DFT results

With phonons at Γ and the response to a field (r²SCAN+rVV10), we obtain for ZnCd2S3 (space group Cc) a static permittivity, as AMSET was given it of 8.9 and a polar phonon's effective energy of 38 meV.
Calculations on ScCrBr6 (space group P-31c) with Boltzmann equation in r²SCAN+U+rVV10 yield a share of the lattice thermal conductivity that is tunnelling between modes at 300 K by the Boltzmann equation in r2SCAN+U of 6.00 % and a mean width of the phonons, as a share of their frequency, in r2SCAN+U with dispersion forces at 300 K of 1.7 %.
Calculations on ScSe5(041) surface (space group Cmcm) with r²SCAN+D4 yield a surface energy of 0.2 J/m2.
Calculations on Mn5PdS8 (space group F-43m) with r²SCANh yield a formation energy of -0.8 eV/atom.
Calculations on ZrGeSb (space group P4/nmm) with r²SCAN yield a formation energy of -0.6 eV/atom.
Calculations on As4O5Cl2 (space group P21/c) with r²SCAN+rVV10 yield a net magnetic moment of 0.0 μB/atom.
Calculations on Mn3Nb6O11 (space group P-3m1) with r²SCAN+U yield a volume of 12 Å³/atom.
Calculations on CoLi4TeO6 (space group C2) with r²SCAN yield a volume of 9 Å³/atom.
With r²SCAN, we obtain for IrFe5Si2 (space group P-4m2) a density of 9.40 g/cm³, an energy above competing phases of 11 meV/atom and a cohesive energy of 5.27 eV/atom.
With r²SCAN, we obtain for LaTl2In (space group P4/mmm) a net magnetic moment of 0.0 μB/atom.
Calculations on ZrNbC2 (space group R-3m) (spin-orbit: if heavy) with isotropic Eliashberg theory in r²SCAN yield a superconducting temperature by isotropic Eliashberg theory of 6.4 K.
As measured, GeSe (Pnma) has a smallest direct gap of 1.21 eV (orthorhombic layered, 300 K, photoreflectance). With HSE, we obtain for alpha-GeSe (space group Pnma) a calculated least direct gap of 1.42 eV.
With r²SCAN, of the electrons alone, at long wavelengths, we obtain for ordered ZrSe1.5S1.5 (space group Pm) a birefringence of 0.820 and a refractive index of 2.926.
Calculations on NiLi4Si2O7 (space group Cc) with r²SCAN+U yield a formation energy of -2.5 eV/atom.
Calculations on TiTaC2 (space group I41/amd) with r²SCAN, intrinsic part, bands filled at 300 K yield a spin Hall conductivity in r2SCAN with the spin along its own flow of 38 ħ/e S/cm and a spin Hall conductivity in r2SCAN of -256 ħ/e S/cm.
Calculations on Dy2TeSe2 (space group Immm) with r²SCAN+rVV10 yield a volume of 31 Å³/atom.
With r²SCAN, at 300 K with vibrations, we obtain for YCoNi (space group Imma) a volume at 300 K with vibrations by r2SCAN of 15.53 Å³ per atom.
Calculations on Ti3Hf2C4 (space group C2/m) with r²SCAN yield a net magnetic moment of 0.0 μB/atom.
With a symmetry test for piezoelectricity, we obtain for VLuO3 perovskite a largest harvesting figure e31,f²/ε of 0.0 GPa, a hydrostatic piezoelectric coefficient of 0.0 pC/N, a largest piezoelectric shear coefficient of 0.0 pC/N and a largest coupling of a shear thickness vibration of 0.0 %.
With r²SCAN, we obtain for Sc4GeTe4 (space group I4/m) (remark: the magnetic order is undecided) a net magnetic moment of 0.0 μB/atom.
Calculations on Ni2Co3Y (space group Cmmm) with r²SCAN yield a largest atomic moment of 1.87 μB, a magnetisation of 0.78 T, a size of the spin polarisation at Fermi level of 65 % and a lead of parallel spins over the best other order of 31 meV per magnetic atom.
With r²SCAN+rVV10, we obtain for NaIn5S8 (space group R-3m) (temperature: 300, grain: 50) a lattice thermal conductivity in its best direction at 300 K by the Boltzmann equation in r2SCAN of 4.96 W/(m K), a mean lattice thermal conductivity with one isotope of each element at 300 K by the Boltzmann equation in r2SCAN of 4.93 W/(m K), a share of the heat-carrying phonons' scattering that is by four-phonon collisions at 300 K by the Boltzmann equation in r2SCAN of 10.1 %, a free path beyond which half of the heat is carried at 300 K by the Boltzmann equation in r2SCAN of 95.7 nm, a lattice thermal conductivity along a at 300 K by the Boltzmann equation in r2SCAN of 4.90 W/(m K) and a lattice thermal conductivity along b at 300 K by the Boltzmann equation in r2SCAN of 4.90 W/(m K).
With r²SCAN, we obtain for YNiBC (space group P4/nmm) a net magnetic moment of 0.0 μB/atom.
Calculations on Be2Mn (space group P63/mmc) with r²SCAN, for the best-conducting or the mean polarisation (remark: above a zero of ε1 at 0.17 eV that is too damped to count) yield an energy of the lowest plasmon for the best-conducting or the mean polarisation of 20.55 eV.
With r²SCAN, we obtain for Sc4Se3S2 (space group C2/m) a resistivity at 300 K of a square wire 8 nm wide in r2SCAN, with any correction for spin-orbit coupling of 71.1 μΩ cm, a Drude lifetime of the electrons at 300 K in r2SCAN, with any correction for spin-orbit coupling of 9.4 fs, a phonon-limited resistivity at 77 K by Ziman's formula in r2SCAN, with any correction for spin-orbit coupling of 7.16 μΩ cm, a plasma energy in r2SCAN of 3.17 eV, a rise of the phonon-limited resistivity with temperature at 300 K in r2SCAN, with any correction for spin-orbit coupling of 0.371 % per K and a ratio of the highest to the lowest resistivity by direction in r2SCAN, with any correction for spin-orbit coupling of 1.32.
With r²SCAN, we obtain for KSc2F7 (space group Cmmm) a net magnetic moment of 0.0 μB/atom.
Calculations on In3MgSc5 (space group P63/mcm) with r²SCAN yield a volume of 23 Å³/atom.
With HSE, we obtain for ordered Cd0.5Zn0.5GeP2 (space group I-4) a calculated least direct gap of 1.89 eV, a density of 4.36 g/cm³ and an energy above competing phases of 10 meV/atom.
With anisotropic Eliashberg theory in r²SCAN, we obtain for Pd3Sr2As3 (space group Immm) a superconducting temperature by anisotropic Eliashberg theory in r2SCAN, with any correction for spin-orbit coupling of 0.5 K.
With r²SCAN with independent particles and G0W0's gap, we obtain for Ga2MgSiN4 (space group I-42m) a Abbe number of 39.0, a spread of the onset of absorption between polarisations of 0.04 eV, an electronic permittivity by independent particles of 4.30, a limiting solar efficiency of a film 500 nm thick of 0.0 % and an absorption coefficient at 589 nm of 0.00 per μm.
With r²SCAN+rVV10, we obtain for Bi2InNaCs2 (space group Ibam) a formation energy of -0.6 eV/atom.
With r²SCAN, of the electrons alone, at long wavelengths, we obtain for ordered GaTe0.25Se0.75 (space group Cm) a birefringence of 0.343 and a refractive index of 2.698.